{"formula": "Pb5SnS5Se", "sg": "#156", "xc": "DD-PBE0", "calculated largest energy gap near the Fermi level [eV]": 0.506, "calculated occupied-unoccupied gap [eV]": 0.506}
{"formula": "Ga7P2As5", "sg": "#8", "case": "neutral arsenic on the phosphorus site (site 2 of 2), 28-atom cell", "xc": "rMS-RPBEl", "calculated largest energy gap near the Fermi level [eV]": 1.041, "calculated occupied-unoccupied gap [eV]": 1.041}
{"formula": "Ga3Al4As7", "sg": "#44", "case": "tin replacing arsenic (site 2 of 4), 1 in 14", "xc": "HSE06 hybrid DFT", "calculated largest energy gap near the Fermi level [eV]": 0.934, "calculated occupied-unoccupied gap [eV]": 0.000}
{"formula": "M'-yttrium orthotantalate", "xc": "DD-r2SCANH", "calculated largest energy gap near the Fermi level [eV]": 6.715, "calculated occupied-unoccupied gap [eV]": 6.715, "measured": "band gap = 5.1 eV (powder, absorption edge and luminescence excitation)"}